DFT results

Calculations on Zn2FeCr3O8 (R-3m) with r2SCAN+U yield a formation enthalpy of -2.12 eV atom⁻¹.
With HSE06, we obtain for spinel CdGa2O4 a calculated energy band gap of 3.40 eV. Experiment gives it a band gap of 3.5 eV (powder, diffuse reflectance).
With r2SCAN+rVV10, we obtain for a (100) slab of K3Hg8In3 (Immm) a work function Φ of 3.37 eV.
With r2SCAN+rVV10, we obtain for As4S3 (R-3m) a calculated energy band gap of 0.14 eV.
Calculations on GeNbTe6 (P-1) with r2SCAN+rVV10 yield a formation enthalpy of -0.23 eV atom⁻¹.
Calculations on the (110) surface of HfAu2 (I4/mmm) with r2SCAN yield a work function Φ of 4.50 eV.
With r2SCAN, we obtain for a chlorine interstitial in tetragonal Ru2Ge3 a relaxation volume of one Cl interstitial of 18.7 Å^3 and a Cl-induced change in net cell magnetic moment (one atom added) of 0.00 μB.
Calculations on Cs24Pr7ScO24 (Cm) with r2SCAN0 yield a density ρ of 4.90 g cm⁻³ and an energy relative to competing phases of 67 meV per atom.
With r2SCAN+rVV10, we obtain for CaLu2O4 (Pnma) a calculated energy band gap of 3.97 eV.
Calculations on CuZnAuSiSe2S2 (P2_1) with r2SCAN yield a formation enthalpy of -0.47 eV atom⁻¹.
With r2SCAN+rVV10, we obtain for SbTe2Se6 (C2/m) a density ρ of 5.72 g cm⁻³, an energy relative to competing phases of 35 meV per atom, a cohesive energy per atom of 2.71 eV atom⁻¹ and a density of states at the Fermi level of 0.29 per eV per atom.
Calculations on a (10-11) slab of YFe3 (P6_3/mmc) with r2SCAN yield a surface energy γ of 1.78 J/m2.